First-principles data

When La2Mn3Cu9P7 (P-6, hexagonal) is calculated with r2SCAN meta-GGA, the heat of formation is -0.59 eV/atom. When MgHfS3 (R-3, rhombohedral) is calculated with r2SCAN+rVV10, the heat of formation is -1.73 eV/atom. We ran r2SCAN meta-GGA on MnIrP8 (P-1, triclinic) and found that its heat of formation is -0.41 eV/atom. We ran HSE06 hybrid DFT on sodium dimolybdate (C2/m, monoclinic) and found that its heat of formation is -2.03 eV/atom. Measurements on Na2Mo2O7 (Cmce) find a formation enthalpy of -2245.1 kJ/mol, or -2.1153 eV/atom (298 K). When GeAs2Te4 (C2/m) is calculated with r2SCAN+rVV10, the heat of formation is -0.01 eV/atom. When V2Mn5Co2Al3 (Immm, orthorhombic) is calculated with r2SCAN meta-GGA, the heat of formation is -0.33 eV/atom. When Hf3CN (R3m, rhombohedral) is calculated with DFT (PBEsol), the heat of formation is -1.21 eV/atom. When 2H-WS2 (P63/mmc) is calculated with r2SCAN+rVV10, the heat of formation is -0.92 eV/atom. Experiment gives it a formation enthalpy of -259.4 kJ/mol (thermochemical tables). When KTaSb2O6 (Pc, monoclinic) is calculated with r2SCAN meta-GGA, the heat of formation is -2.04 eV/atom. When SrGaSn (P-6m2, hexagonal) is calculated with DFT-LDA, the heat of formation is -0.60 eV/atom. We ran r2SCAN+rVV10 on Ba2AuP (Pmc2_1, orthorhombic) and found that its heat of formation is -0.99 eV/atom. When ZrWGe (P4/nmm) is calculated with r2SCAN meta-GGA, the heat of formation is -0.47 eV/atom. When Ta2O3Cl3 (Pmmm, orthorhombic) is calculated with HSE06 hybrid DFT, the heat of formation is -2.25 eV/atom. We ran r2SCAN+U on CuNiO2 (Cmmm, orthorhombic) and found that its heat of formation is -0.92 eV/atom. We ran r2SCAN meta-GGA on Ru4ZnSi3 (R-3m) and found that its heat of formation is -0.57 eV/atom. We ran r2SCAN+rVV10 on Te3Se (P3_121, trigonal) and found that its heat of formation is -0.01 eV/atom.